cesium silver lutetium bromide (Cs2AgLuBr6) (space group Fm-3m, No. 225)
functional: r2SCAN+rVV10
theoretical band gap: 3.6 eV

sodium plutonium oxide (NaPuO3) (space group Pnma, No. 62)
functional: hybrid DFT (HSE06)
theoretical band gap: 1.9 eV

GeRb2Se2Te (space group C2/m, No. 12)
functional: hybrid DFT (HSE06)
theoretical band gap: 1.9 eV

CrZrTe4 (space group P2/m)
functional: hybrid DFT (HSE06)
theoretical band gap: 0.0 eV

Th2Ni17-type Gd2Zn17
functional: DFT (r2SCAN)
theoretical band gap: 0.0 eV

C10H8Br2Cl2CuN2 (space group P21/c, No. 14)
functional: r2SCAN+rVV10
theoretical band gap: 1.6 eV

BaGdSi4N7 (space group P63mc)
functional: hybrid DFT (HSE06)
theoretical band gap: 4.0 eV

CeLi2SSe2 (space group Cmmm, No. 65)
functional: hybrid DFT (HSE06)
theoretical band gap: 1.5 eV

F7FrRb2Si (space group P4/mbm, No. 127)
functional: hybrid DFT (HSE06)
theoretical band gap: 7.2 eV

TiSe2 (titanium diselenide) (space group Fd-3m, No. 227)
functional: DFT (r2SCAN)
theoretical band gap: 0.0 eV
experimental value: TiSe2 (1T, normal state (1x1x1), P-3m1): band gap 0.07 eV (300 K, earlier equilibrium experiments)

In2Se2Te2Zn (space group C2, No. 5)
functional: hybrid DFT (HSE06)
theoretical band gap: 1.5 eV

strontium manganese oxide (Sr2Mn2O5) (space group P4/mmm, No. 123)
functional: r2SCAN+U
theoretical band gap: 0.0 eV